First-principles data

[N12-SX] Hg2WO4 (space group C2/c): calculated bandgap = 2.93 eV
[evGW0@r²SCAN] SrTiSi2O7 (space group Cmcm): calculated bandgap = 7.60 eV
[DFT-HSE06] MgHgSe2 (space group Pmn2_1): calculated bandgap = 1.33 eV
[HSE03] Mn2FePb (space group F-43m) (remark: not the ground state): calculated bandgap = 0.00 eV
[DFT-HSE06] Sc3InN4 (space group Pmmm), (010) plane strained biaxially by +1.2%: calculated bandgap = 1.76 eV
[DFT-r2SCAN] Sc3Pd2Zn (space group P4/mmm): calculated bandgap = 0.00 eV
[DFT-HSE06] LiO (space group P4_2/mnm), (001) plane strained biaxially by -1%: calculated bandgap = 5.51 eV; vs expt.: unstrained LiO (P63/mmc): optical gap 3.0 eV (powder, 295 K, UV/Vis diffuse reflectance)
[DFT-HSE06] HgCd3SSe3 (space group Cm): calculated bandgap = 1.09 eV
[DD-r²SCANH] Na2PdH6 (space group Fm-3m), +1% uniaxial strain along [001]: calculated bandgap = 5.09 eV
[WC] TiRhAl2 (space group P-6m2): calculated bandgap = 0.00 eV
[DFT-HSE06] Ag5Cu3 (space group P4/mmm): calculated bandgap = 0.00 eV
[DFT-PBEsol] YZnBC (space group P4/nmm): calculated bandgap = 0.00 eV
[DFT-HSE06] Au4Li (space group I4/mmm): calculated bandgap = 0.00 eV
[vdW-DF-cx] Hf3S4Se2 (space group Cm): calculated bandgap = 0.79 eV
[LC-ωPBE] Li2CdGeS3Se (space group Cm): calculated bandgap = 7.96 eV
[DFT-PBEsol] BaS (space group R3m) (remark: doubtful: two programs disagree under PBEsol): calculated bandgap = 2.11 eV; vs expt.: BaS (NaCl structure, Fm-3m): band gap 3.81 eV (2 K, indirect, X-Gamma)
[HSEsol] Cs2SnHgCl6 (space group R-3): calculated bandgap = 1.25 eV
[HLE17] CoB (space group Pnma), (001) plane strained biaxially by +0.8%: calculated bandgap = 0.00 eV; vs expt.: unstrained CoB (Pnma): band gap 0 eV (a metal, no gap)
[DFT-HSE06] KGaSnS4 (space group I-4), +1.5% biaxial strain parallel to (001), zero out-of-plane strain: calculated bandgap = 3.43 eV; vs expt.: unstrained KGaSnS4 (cubic, Pa-3): band gap 2.1 eV
[r²SCANh] Ga5AlAs2Sb4 (space group P3m1): calculated bandgap = 0.42 eV
[HISS+SOC] Ta2NbCN2 (space group Pm), strained +1.5% in shear between [100] and [010]: calculated bandgap = 0.00 eV
[DFT-r2SCAN] In3BO3 (space group P6_3/m): calculated bandgap = 0.00 eV
[DFT-HSE06] B4P3Sb (space group Amm2): calculated bandgap = 1.06 eV
[DFT-PBEsol] Ti2NbV2Fe (space group C2/m), (100) plane strained biaxially by -1.5%: calculated bandgap = 0.00 eV
[r²SCANh] MgCuP (space group P4/nmm): calculated bandgap = 0.85 eV
[DFT-HSE06] BaYPd2Al4 (space group Amm2): calculated bandgap = 0.00 eV
[PBEsol+SOC] Rh2NiZn4 (space group I4/mmm): calculated bandgap = 0.00 eV
[HSE12] MgZnCd5Te7 (space group Cm), at 4 gigapascals: calculated bandgap = 2.38 eV
[mTASK] CsClF2 (space group Pnnm): calculated bandgap = 5.45 eV
[r²SCAN+D3(BJ)] NaAlBiH (space group P6_3mc): calculated bandgap = 1.42 eV
[PBEsol+SOC] MgMnTeO6 (space group P312) (remark: not the ground state): calculated bandgap = 1.07 eV
[DD-PBE0] LiN3 (space group R-3m): calculated bandgap = 6.79 eV